Compound & Space group & System & Method & Remark & Atomic volume [A^3/atom] & measured \\
\hline
Cd2Hg2ZnS5 & I-4m2 & (001) biaxial strain, ε = -1% & HSE06 & - & 24.3 & - \\
MnAlGe & I4mm & - & PET-OMat-S (machine-learned potential) & - & 13.1 & MnAlGe (P4/nmm): volume 15.15 Å³/atom (diffraction) \\
3R-MoTe2 & R3m & (0001) biaxial strain, ε = +3% & LDA & - & 25.0 & unstrained MoTe2 (P63/mmc): volume 24.96 Å³/atom (diffraction) \\
Rh2CuTi3 & Cmmm & - & PET-OMat-S (machine-learned potential) & - & 14.8 & - \\
GeBi2STe3 & R3m & - & rVV10 & - & 31.9 & - \\
alpha-MgH2 & P4_2/mnm & - & LDA & - & 9.7 & volume 10.27 Å³/atom (diffraction) \\
TaAl & Cmcm & - & LDA & - & 16.0 & - \\
LiZrRuBi & F-43m & - & vdW-DF-cx & - & 17.5 & - \\
Sr4GeTeI2 & P2/m & - & HSE06 & - & 39.2 & - \\
ordered Hf0.5Zr1.5Pd & P4mm & - & PET-OMat-S (machine-learned potential) & - & 20.0 & - \\
Ti5Al2 & C2/m & at 6 GPa & HISS & - & 15.7 & - \\
Zr3S3SeTe2 & Cm & (001) biaxial strain, ε = -3% & rVV10 & - & 25.7 & - \\
TaSbAs & P1 & - & r2SCAN & - & 20.4 & - \\
PdF4 & Fdd2 & - & MS-B86bl & doubtful: it relaxed to a cell whose proportions differ from the given one's by over 8% & 13.9 & volume 12.57 Å³/atom (diffraction) \\
Zr3CoNi2Si3 & P-62m & - & PBEsol & - & 14.4 & - \\
Zn2ScIn3O8 & R-3m & - & r2SCAN+D3(BJ)-ATM & - & 12.4 & - \\
Ca2LaNbO6 & R3 & (0001) biaxial strain, ε = -1% & r2SCAN+rVV10 & - & 14.1 & - \\
In5AlN6 & Cmmm & - & r2SCAN & - & 12.0 & - \\
β-cristobalite SiO2 & I-42d & - & non-SCC DFTB (tight binding) & - & 14.1 & SiO2 (P3221): volume 12.56 Å³/atom (diffraction) \\
ordered Mg0.8Zn0.2Te & I-4m2 & - & SCAN+rVV10 & - & 32.2 & - \\
CdS & P42/mnm & - & Stillinger-Weber (force field) & - & 27.3 & CdS (F-43m): volume 24.81 Å³/atom (diffraction) \\
NaLaIn2Cl6 & R3 & - & PBEsol & - & 30.8 & - \\
T′-phase La2CuO4 & - & (001) biaxial strain, ε = -2% & PBEsol & - & 13.6 & unstrained La2CuO4 (Cmce): volume 13.63 Å³/atom (diffraction) \\
KPN2 & Fd-3m & - & vdW-DF-cx & - & 13.3 & - \\